Computed values

We ran r2SCAN on CsMg5ZnAl5Te14 in P1 and found that its calculated density is 4.22 g/cm^3 and its E_coh is 3.16 eV atom⁻¹.

We ran HSE06 on Rb2Mo3O10 in C2/c and found that its calculated E_gap is 4.91 eV.

When the (211) surface of BaTe3O8 in P42/m is calculated with r2SCAN+rVV10, the surface energy per unit area is 0.82 J/m².

We ran vdW-DF3-opt2 on TlBiS4 in P4/nbm and found that its formation energy is -0.28 eV atom⁻¹.

We ran r2SCAN on VTiC2 in Pmmn, no. 59 and found that its calculated density is 5.38 g/cm^3, its energy above the lowest-energy combination of other phases is 36 meV/atom, its E_coh is 6.90 eV atom⁻¹ and its density of states at the Fermi energy is 0.42 per eV per atom.

When CuSiO3 in Pnma, no. 62 is calculated with r2SCAN+U, the calculated E_gap is 2.27 eV. Measurements on CuSiO3 (dehydrated dioptase, R-3) find a band gap of 3.52 eV (powder, 300 K, UV-VIS reflectance).

We ran r2SCAN+U on the (001) surface of LiNiAsO4 in Imma (another cut) (remark: may be polar) and found that its surface energy per unit area is 1.42 J/m².

We ran HSEsol on CuTiO3 in P-1 and found that its εs is 20.8.

We ran r2SCAN on PmCu2BS4 in Ama2 and found that its r2SCAN phonon thermal conductivity in the a direction at room temperature from Boltzmann transport theory is 0.98 W/m-K, its phonon thermal conductivity along b at room temperature from r²SCAN Boltzmann transport calculations is 0.92 W/m-K, its c-axis lattice thermal conductivity at room temperature from the Boltzmann transport equation with r2SCAN is 0.89 W/m-K, its phonon MFP at 50% of cumulative κL at room temperature from the Boltzmann transport equation with r2SCAN is 13.0 nm, its isotopically pure average lattice thermal conductivity at room temperature (r2SCAN, BTE) is 0.94 W/m-K and its 4-phonon to total scattering rate ratio for heat-carrying modes (phonon BTE, r2SCAN, 300 K) is 17.4 %.

We ran HSE06 on Si2CN4 in Aea2, no. 41 and found that its calculated E_gap is 5.79 eV.

We ran r2SCAN+rVV10 on BiCsO2 in C2/c, no. 15 and found that its calculated density is 6.63 g/cm^3 and its E_coh is 3.76 eV atom⁻¹.

When InGaF6 in Fm-3m is calculated with HSE06 (remark: or more), the smallest HSE06 direct gap between the first and second conduction bands near the band edge is 3 eV and the smallest vertical energy difference, up to 5 eV, between the electron band and the next band near the conduction band edge in HSE06 is 5.00 eV.